Q: What does vdW-DF-cx give for the (100) surface of Ni-In compound NiIn<sub>3</sub> [P4<sub>2</sub>/mnm] (6.8 Å thick film)?
A: The work function is 3.98 eV.

Q: What does DFT (r2SCAN) give for a neutral Au vacancy (5-fold site) in Y2PdAu3Ga4 [P-4m2] (30-atom cell)?
A: The density of states within about 0.4 eV of the Fermi level is 0.463 states/eV per atom.

Task: estimate the DFT (LDA) result for the Y<sub>3</sub>Ge<sub>2</sub>Si<sub>2</sub> (001) surface [C2/m] (6.7 Å thick film).
Answer: density of states within about 0.2 eV of the Fermi level 0.645 states/eV per atom

Task: estimate the DFT-PBEsol result for the Ni-Au-Cu-Sn compound Ni<sub>2</sub>AuCuSn<sub>4</sub> [P-3m1].
Answer: volume 18.3 Å³ per atom

Q: What does hybrid DFT (HSE06) give for a silicon atom occupying a gallium lattice site (Si<sub>Ga</sub>) in KGaSb<sub>4</sub> (potassium gallium antimonide) [Pnma] (on 1 of 8 sublattice sites)?
A: The calculated widest gap near the Fermi level is 0.525 eV and the calculated gap between filled and empty levels is 0.000 eV.

Task: estimate the MS0 result for Mo substituting for Nb (site 4 of 4) in Ta2Nb4C3 [Cm] (1 in 12).
Answer: density of states within about 0.4 eV of the Fermi level 0.361 states/eV per atom

Task: estimate the DFT-PBEsol result for a neutral gallium-on-calcium antisite (Ga<sub>Ca</sub>) (14-fold site) in Ca-Mg-Ga compound Ca<sub>5</sub>MgGa<sub>2</sub> [Fmmm] (32-atom supercell, referenced to the pure elements).
Answer: formation energy 0.10 eV

Task: estimate the rVV10 result for a sheet of HfZr2TiS8 [Pm] (1 layer).
Answer: ionization energy 6.43 eV

Q: What does r2SCAN+SOC give for the (100) surface of Ta-Mo compound Ta<sub>2</sub>Mo [C2/m] (8.0 Å thick film)?
A: The density of states within about 0.2 eV of the Fermi level is 1.041 states/eV per atom.

Task: estimate the DFT (r2SCAN) result for a neutral silicon vacancy defect (Vac<sub>Si</sub>) in Zr<sub>6</sub>FeSi<sub>2</sub> (zirconium iron silicide) [P31m] (27-atom supercell, referenced to the pure elements).
Answer: formation energy 3.57 eV

Task: estimate the DFT-PBEsol result for a (001) film of Al5Se8 (about 10 Å thick, with Te for the outermost Se).
Answer: mean distance to the nearest neighbour 2.465 Å, height between the outermost atoms 8.911 Å and distance from a replaced site to the nearest atom of the rest of the film 2.665 Å

Q: What does DFT (r2SCAN) give for an oxygen atom occupying a nitrogen lattice site (O<sub>N</sub>) in Ga<sub>6</sub>NP<sub>2</sub>As<sub>3</sub> [Pm] (on 1 of 4 sublattice sites)?
A: The lattice constant a is 6.630 Å, the lattice constant b is 3.883 Å, the lattice constant c is 9.332 Å, the mean distance from the doped site to its 4 nearest neighbours is 2.328 Å and the change in volume per atom is 1.379 %.

Task: estimate the hybrid DFT (HSE06) result for the (10-10) surface of MgIn<sub>2</sub>As<sub>2</sub> (magnesium indium arsenide) [P6<sub>3</sub>/mmc] (10.5 Å thick film) (remark: doubtful: it includes the strain energy of another functional's geometry).
Answer: surface energy 0.99 J/m²

Q: What does r2SCAN+rVV10 give for a two-dimensional (2D) nanosheet of PdN<sub>2</sub>O<sub>6</sub> [P2<sub>1</sub>/c] (2L) (remark: doubtful)?
A: The hole mass (harmonic mean over directions) is 3.098 m_e.

Q: What does HSE12 give for Li<sub>2</sub>HgSiSe<sub>4</sub> [I-42m]?
A: The calculated smallest direct gap is 2.628 eV.

Task: estimate the PET-OMAD-S (machine-learned potential) result for the Ba-Pt-Au-Bi compound BaPtAuBi<sub>2</sub> [P2<sub>1</sub>/m].
Answer: shear modulus (Hill average) 19.82 GPa, Young's modulus (Hill average) 54.27 GPa, Poisson's ratio (Hill average) 0.369, longitudinal speed of sound in a polycrystal 2.844 km/s, transverse speed of sound in a polycrystal 1.295 km/s and elastic Debye temperature 145.6 K

Task: estimate the DFT-PBEsol result for Hg substituting for B (site 1 of 2) in Cd2B2O5 [P-1] (1 in 8).
Answer: substitution energy 7.43 eV

Task: estimate the AK13 result for Ag<sub>2</sub>HgI<sub>4</sub> (silver mercury iodide) [I-42m].
Answer: calculated widest gap near the Fermi level 2.146 eV and calculated gap between filled and empty levels 2.146 eV
In the lab, Ag2HgI4 (I-4) shows a band gap of 2.45 eV (nanostructure, diffuse reflectance).

Task: estimate the PBEsol+D3(BJ) result for a silver atom occupying a magnesium lattice site (Ag<sub>Mg</sub>) (site 1 of 4) in Mg-In-Sn compound Mg<sub>9</sub>In<sub>2</sub>Sn [P4/mmm] (on 1 of 36 sublattice sites) (remark: doubtful: it includes the strain energy of another functional's geometry).
Answer: substitution energy 0.09 eV

Q: What does r2SCAN-L give for a mercury atom occupying a copper lattice site (Hg<sub>Cu</sub>) (site 1 of 2) in famatinite (Cu<sub>3</sub>SbS<sub>4</sub>) (on 1 of 12 sublattice sites)?
A: The density of states within about 0.4 eV of the Fermi level is 0.322 states/eV per atom.

Task: estimate the DFT (r2SCAN) result for an aluminum atom occupying an indium lattice site (Al<sub>In</sub>) in ordered In<sub>0.5</sub>Ga<sub>0.5</sub>P<sub>0.75</sub>As<sub>0.25</sub> [Amm2] (on 1 of 8 sublattice sites).
Answer: substitution energy -0.72 eV

Task: estimate the HISS+SOC result for the (100) surface of Ta-Cr compound Ta<sub>5</sub>Cr [Cmmm] (9.2 Å thick film).
Answer: work function 4.96 eV

Task: estimate the hybrid DFT (HSE06) result for the Mn (0001) surface [P6<sub>3</sub>/mmc] (9.9 Å thick film) (remark: doubtful: it includes the strain energy of another functional's geometry).
Answer: surface energy 3.14 J/m²

Q: What does DFT (r2SCAN) give for SrBi<sub>2</sub>HfS<sub>4</sub>O<sub>2</sub> [P1]?
A: The electron effective mass is 0.86 electron masses.

Q: What does hybrid DFT (HSE06) give for the (11-20) surface of Ru2CoNi [P-6m2] (6.5 Å film)?
A: The density of states within about 0.2 eV of the Fermi level is 0.413 states/eV per atom, the spin polarisation near the Fermi level is -11.01 % and the largest spin moment on one atom is 2.223 μB.

Task: estimate the DFT-PBEsol result for the (100) surface of Hf-Zr-Mo compound HfZrMo [I4mm] (6.7 Å thick film).
Answer: density of states within about 0.2 eV of the Fermi level 1.458 states/eV per atom

Q: What does HSE06+D3 give for Bi<sub>2</sub>Se<sub>2</sub>Te [R3m]?
A: The calculated smallest direct gap is 0.826 eV and the hole mass (harmonic mean over directions) is 0.320 m_e.
Measurements on Bi2Se2Te (alloy, R-3m) find a band gap of 0.25 eV (ARPES at 10-80 K).

Q: What does DFT-PBEsol give for Ba<sub>3</sub>In<sub>2</sub>Ge<sub>4</sub> (barium indium germanide) [C2/m]?
A: The elastic Debye temperature is 225.4 K.

Task: estimate the DFT-PBEsol result for the KGaPo<sub>2</sub> (100) surface [I4/mcm] (8.7 Å thick film).
Answer: surface energy 0.21 J/m²

Q: What does DFT-PBEsol give for PbSiGe<sub>6</sub> [I-4]?
A: The density of states within about 0.4 eV of the Fermi level is 0.070 states/eV per atom and the energy of mixing from SiGe3 and PbGe3 in the I-42d structure is 23.35 meV/atom.

Q: What does WC give for a (0001)-oriented film of Ti-Co compound TiCo<sub>3</sub> (approximately 8 Å thick)?
A: The magnetic moment is 0.72 μB per atom.

Q: What does HISS give for the (100) surface of Cs<sub>2</sub>Tl<sub>3</sub>Cl<sub>5</sub> (cesium thallium chloride) [C2/m] (20.0 Å thick film)?
A: The electron affinity is 2.01 eV.